Calculated properties

Compound  Space group  Case  Method  Remark  Calculated band-gap energy [eV]  measured
TeI4  I41/amd, #141  using the r2SCAN-rVV10 relaxed structure  DFT-HSE06  -  2.23  -
eulytite (Bi4Si3O12)  -  -  HSE06, corrected for spin-orbit coupling  -  4.81  optical gap 4.35 eV (single crystal, transmission cut-off wavelength)
stannite-type Cu2CoSnS4  -  -  HSEsol  -  1.69  -
Ba2B10O17  P-1  on the r2SCAN structure  r2SCANh  -  7.36  -
Bi4GeTe7  P-3m1, #164  using the r2SCAN-rVV10 relaxed structure  G0W0@HSE06  -  1.02  band gap 0.21 eV (electrical resistivity)
Na3WO4Cl  P4/nmm  on the r2SCAN structure  r2SCAN0  -  7.36  -
NaBa4Sb3O12  Im-3m, #229  -  B3LYP  -  3.61  -
antifluorite Na2Te  -  -  rVV10  -  1.83  -
α-MoO3  Pnma, #62  using the r2SCAN-rVV10 relaxed structure  HISS  -  3.90  band gap 3.03 eV (orthorhombic, powder, UV-vis diffuse reflectance)
C40 CrSi2  -  -  PBE0  -  2.07  band gap 0.35 eV (C40, thermal gap, resistivity and Hall effect)
Ba3Ho2P4S16  Pbcn, #60  -  r2SCAN0  4f levels left out  4.39  -
magnesium oxide MgO  Fm-3m, #225  -  HSE06+D3  -  6.96  band gap 7.8 eV
B1 LuN  -  using the r²SCAN-relaxed structure  DD-RSH-CAM with spin-orbit coupling  -  0.83  band gap 1.6 eV (rock-salt)
CeWO4Cl  Pc, #7  r2SCAN+U relaxed structure  B3LYP  -  3.02  -
cesium lutetium selenide CsLu7Se11  Cmce, #64  -  revPBE  -  1.69  -
bixbyite Sc2O3  -  using the r²SCAN-relaxed structure  QSGW with the vertex  -  7.74  optical gap 5.65 eV (polycrystal, Tauc analysis of the UV absorption edge)
orthorhombic CaBr2  -  -  r2SCANh  -  5.94  -
Li4GeS4  Pnma, #62  -  HSEsol  -  3.56  band gap 4.13 eV (orthorhombic)
gamma-CsPbI3  Pnma, #62  using the r2SCAN-rVV10 relaxed structure  DFT-HSE06  -  2.31  -
TlCl  Pm-3m  -  HSE06, corrected for spin-orbit coupling  -  2.54  band gap 3.25 eV (CsCl structure, 4.2 K, indirect, X6+ to R6-)
Mn2Al3Si3O11(OH)3  P21/m  -  vdW-DF3-opt2  -  2.25  -
SrTa2O6  Pnma  on the r2SCAN structure  DFT-HSE06  -  4.83  band gap 4.4 eV (powder, diffuse-reflection absorption spectroscopy)
TlCuSe2  I-42d  -  OFR2  -  0.00  -
potassium osmium oxide KOs2O6  Fd-3m, #227  -  revPBE+D3  -  0.00  band gap 0 eV (a metal, no gap)
BaDy2CuO5  Pnma  -  r2SCANh  4f levels left out  3.00  -
Na2In2GeSe6  Cc, #9  using the r2SCAN-rVV10 relaxed structure  G0W0@r2SCAN  -  3.04  band gap 2.47 eV (powder, UV-vis-NIR diffuse reflectance)
K3SmGa3B12S12I  P6322, #182  -  HSE06, corrected for spin-orbit coupling  4f levels left out  3.41  optical gap 2.35 eV (diffuse reflectance)
ZrSiO4  I41/amd, #141  -  r2SCAN+D4  -  5.27  band gap 6.5 eV (body-centred tetragonal, approximate experimental value)
alpha-La2S3  -  -  RPBE  -  1.19  La2S3 (phase not stated): band gap 2.8 eV
Fe3Al2Si3O12  Ia-3d  -  PBE+D3  D3 may have made this false  0.10  -
cesium gadolinium mercury selenide CsGdHgSe3  Cmcm, #63  -  r2SCAN, corrected for spin-orbit coupling  -  1.77  band gap 2.54 eV (orthorhombic, single crystal, (010) face)
CsCl-type CsI  -  -  revPBE+D3  -  4.02  band gap 6.3 eV (B2 (CsCl-type))